First-principles data

LuB (space group P21/m) by DFT-r2SCAN → lattice parameter a 3.439 Å, length of lattice vector b 3.152 Å, c-axis length 6.344 Å, calculated density 9.321 g/cm^3, average nearest-neighbor distance 2.123 Å, mean separation ⟨d⟩ between lutetium and its 6 closest neighbors 2.610 Å
Ga2SiSe (space group I-42d), -0.5% biaxial strain in the (100) plane by DFT-r2SCAN → mean atomic volume 23.0 Å3/atom
Cd3Mg3Se5Te (space group P3m1) by r2SCAN+SOC (remark: doubtful: it includes the strain energy of another functional's geometry) → enthalpy of formation -1.04 eV/atom
ordered Si0.5Ge0.5O2 (space group P2_12_12) by DFT-r2SCAN → mean atomic volume 8.4 Å3/atom
Pb4Mg2S3Se3 (space group C2/m) by rVV10 (remark: doubtful: it includes the strain energy of another functional's geometry) → enthalpy of formation -0.84 eV/atom
Zr2Fe2Al (space group Immm), uniaxial strain ∥ [100]: +1.5% by HSE12 → mean atomic volume 16.0 Å3/atom
TbSBr (space group P4/nmm) by PBEsol+U → largest single-site spin moment (m_max) 5.982 μ_B
RhTeS2 (space group C2/m), (001) in-plane biaxial strain of +2.4% by DFT-PBEsol → mean atomic volume 21.3 Å3/atom
Ag2FeSnS4 (space group Fmm2) by DFT-PBEsol → lattice parameter a 7.754 Å, length of lattice vector b 7.763 Å, c-axis length 11.60 Å, calculated density 4.934 g/cm^3, average nearest-neighbor distance 2.334 Å; vs observed: Ag2FeSnS4 (hocartite, I-42m): density = 4.77 g/cm³ (calculated for ideal formula, X-ray cell)
Zr3SeTe5 (space group P3m1), (0001) in-plane biaxial strain of +1.6% by rVV10 → electronic density of states near the Fermi level (within about 0.2 eV) 0.283 states/eV per atom, E_strained − E_unstrained 3.957 meV per atom, ⟨σ_∥⟩ (tension positive) 1.344 GPa
Ga2Se3 (space group Imm2), using the Ga2S3 cell parameters by DFT-HSE06 → calculated energy gap 1.86 eV; vs observed: unstrained Ga2Se3 (β, Cc): band gap = 2.04 eV (77 K, indirect, electroabsorption)
HfMo2O8 (space group P-3m1) by r2SCAN+D3(BJ) (remark: without LO-TO splitting) → highest phonon wavenumber at q = 0 (without LO–TO splitting) 1028 cm^-1
MgGa2Se4 (space group R-3m) by mTASK → calculated energy gap 1.75 eV; vs observed: band gap = 2.2 eV (290 K, optical absorption)
PtAg8 (space group I4/mmm) by DFT-r2SCAN (remark: without LO-TO splitting) → highest phonon wavenumber at q = 0 (without LO–TO splitting) 155 cm^-1
Cu2CdIn2Se5 (space group Cm) by DFT-HSE06 → calculated minimum vertical band gap 0.626 eV
ScOF (space group Pnma) by DFT-PBEsol → Debye characteristic temperature from elastic data 617.9 K